Sc2Ir [Fd-3m], W substituting for Sc (6-fold site), 1 in 16
functional: HSE06 hybrid DFT
substitution energy: 0.9 eV

tetragonal FrKAu4P2 [I-4m2], Cu(Au), 1 in 16
functional: HSE06 hybrid DFT
remark: doubtful: it includes the strain energy of another functional's geometry
substitution energy: 0.3 eV

monoclinic OsInO4 [P21/c]
functional: SCAN+rVV10
remark: doubtful: it includes the strain energy of another functional's geometry
formation energy: -1.4 eV/atom

RhPtGe [F-43m], Co substituting for Rh, 1 in 8
functional: r2SCAN meta-GGA
lattice constant a: 5.737 Å
mean distance from the doped site to its 4 nearest neighbours: 2.457 Å
change in volume per atom: -0.837 %

monoclinic Ta2WTeS5 [Cm]
functional: rev-vdW-DF2
formation energy: -0.9 eV/atom

monoclinic TiVS3 [P21/m], P(S) (4-fold site), 1 in 18
functional: r2SCAN meta-GGA
substitution energy: 1.4 eV

orthorhombic strontium tungstate [Cmc21], (110) surface plane, 3.7 Å film
functional: DFT (PBEsol)
theoretical smallest direct gap: 4.759 eV

PbFCl-type BaFI, S(I), 25% S
functional: r2SCAN meta-GGA
lattice constant a: 4.565 Å
lattice constant c: 8.254 Å
mean distance from the doped site to its 18 nearest neighbours: 3.929 Å
change in volume per atom: -1.947 %

hexagonal Fr2RbSb [P63/mmc]
functional: PET-MAD-S 1.6 (machine-learned potential)
volume: 53 Å³/atom

monoclinic FeCo2 [C2/m], (001) surface plane, 11.9 Å film
functional: HSE06 hybrid DFT
remark: doubtful: it includes the strain energy of another functional's geometry
surface energy: 2.7 J/m2

rhombohedral Ti2V3Ir [R-3m]
functional: PET-MAD-S 1.6 (machine-learned potential)
bulk modulus: 165 GPa

rhombohedral Cs2InBiI6 [R-3]
functional: BEEF-vdW
remark: doubtful: it includes the strain energy of another functional's geometry
formation energy: -1.2 eV/atom

hexagonal Nb4AlC2As [P-6m2], (11-20) surface plane, 8.0 Å film
functional: DFT (PBEsol)
density of states within about 0.2 eV of the Fermi level: 0.703 states/eV per atom

hexagonal dichromium nitride, (10-10) surface plane, 12.3 Å film
functional: HSE12s
theoretical band gap: 0.0 eV
lab value: bulk Cr2N (P-31m): band gap 0 eV (metallic, no gap)

orthorhombic Nb3V5 [Cmmm], (100) surface plane, 7.8 Å film
functional: r2SCAN meta-GGA
work function: 3.7 eV

CdSnZn2Te4 [C2/m], (100) surface, 20.5 Å film
functional: DFT (PBEsol)
surface energy: 0.3 J/m2

rhombohedral Zr2PS2 [R-3m], N(S), 1 in 14
functional: HSE06+D3(BJ)
substitution energy: 1.1 eV

rhombohedral NaScS2 [R-3m], (11-20) surface plane, 7.4 Å film
functional: TM
remark: doubtful: it includes the strain energy of another functional's geometry
surface energy: 0.9 J/m2

rhombohedral Ti6Al7 [R-3m]
functional: r2SCAN meta-GGA
lattice constant a: 5.134 Å
lattice constant c: 27.39 Å

NbCoNiAl [F-43m], (110) surface, 4.2 Å film
functional: HSE06 hybrid DFT
remark: doubtful: it includes the strain energy of another functional's geometry
surface energy: 2.2 J/m2

orthorhombic Sr2Ni3 [Cmce]
functional: r2SCAN meta-GGA
formation energy: 0.0 eV/atom

LiRuF6 [P312]
functional: M11
theoretical widest gap near the Fermi level: 9.688 eV
theoretical gap between filled and empty levels: 9.688 eV
largest spin moment on one atom: 2.531 μB

orthorhombic CuGeO3 [Pmma]
functional: revPBE0
remark: not the ground state
theoretical widest gap near the Fermi level: 4.171 eV
theoretical gap between filled and empty levels: 4.171 eV
largest spin moment on one atom: 0.779 μB
lab value: optical gap 3.5 eV (roughly, at an unstated temperature, from the absorption edge)

rhombohedral Hf3SSe2Te3 [R3], two-dimensional crystal, 2 layers
functional: r2SCAN+D3(BJ)
cleavage energy: 0.3 J/m2